Calculated properties

crystal & symmetry & method & bulk modulus [GPa] & measured \\
\hline
CaTiTeO6 & #149 & PBEsol & 106 & - \\
delta-WN & P-6m2 & PET-OMAD-S (machine-learned potential) & 360 & bulk modulus = 383 GPa \\
Ti4CoNi7 & #10 & PBEsol & 208 & - \\
LiCuInAlTe2S2 & #1 & revPBE0 & 43 & - \\
Zr2P2TeSe & Imm2 & PBEsol & 110 & - \\
ZrMo5 & #123 & r2SCAN & 222 & - \\
ordered MgS0.2Se0.8 & #160 & PBEsol & 49 & - \\
IrCu2 & #71 & HSE06 & 197 & - \\